rutile titanium dioxide, +1.5% [110] uniaxial strain
functional: GFN1-xTB (tight binding)
V/N: 9 A^3/atom
experiment: unstrained TiO2 (P42/mnm): volume 10.40 Å³/atom (diffraction)

Cd$_2$ZnTe$_3$ [P3m1, no. 156]
functional: PBE+D3
V/N: 33 A^3/atom

AgInBi [Imm2, no. 44], +2% [010] uniaxial strain
functional: PET-OMat-S (machine-learned potential)
V/N: 26 A^3/atom

HfWC$_2$ [R$\bar{3}$m, no. 166], -2% [1$\bar{1}$00] uniaxial strain
functional: PBE
V/N: 11 A^3/atom

zirconium diselenide (ZrSe$_2$) [P4$_2$/nmc, no. 137]
functional: LDA
V/N: 23 A^3/atom

TiTaWMo [Cmm2, no. 35], (010)-plane biaxial strain: -1.6%
functional: LDA
V/N: 15 A^3/atom

ordered Ge$_{0.2}$Sn$_{0.8}$C [R3m, no. 160]
functional: optB88-vdW
V/N: 17 A^3/atom

B27-titanium monoboride, (001)-plane biaxial strain: -0.8%
functional: PET-OMAD-S (machine-learned potential)
V/N: 10 A^3/atom
experiment: unstrained TiB (Pnma): volume 10.67 Å³/atom (diffraction)

elpasolite cesium silver indium chloride
functional: PBEsol
V/N: 28 A^3/atom
experiment: volume 28.68 Å³/atom (213 K, diffraction)

ordered Ga$_{0.5}$Al$_{0.5}$P [R3m, no. 160]
functional: PET-OMAD-S+D3(BJ) (machine-learned potential)
V/N: 20 A^3/atom

HfZr2VO8 [Pmm2]
functional: PBE
V/N: 11 A^3/atom

Ga3ScO6 [R3]
functional: r2SCAN
V/N: 10 A^3/atom

EuO [Fm-3m], +0.5% uniaxial strain along [111]
functional: MACE-MPA-0 (machine-learned potential)
V/N: 16 A^3/atom
experiment: unstrained EuO (Fm-3m): volume 17.01 Å³/atom (diffraction)

H12CuSnN2O6 [P-1], -1.5% biaxial strain in the (100) plane
functional: rev-vdW-DF2
V/N: 8 A^3/atom
experiment: unstrained H12CuSnN2O6 (P-1): volume 7.88 Å³/atom (diffraction)

HfSnO$_4$ [P$\bar{4}$m2, no. 115]
functional: PBEsol
V/N: 11 A^3/atom

ZnIn$_2$GeO$_6$ [P$\bar{6}$m2, no. 187]
functional: r2SCAN
V/N: 12 A^3/atom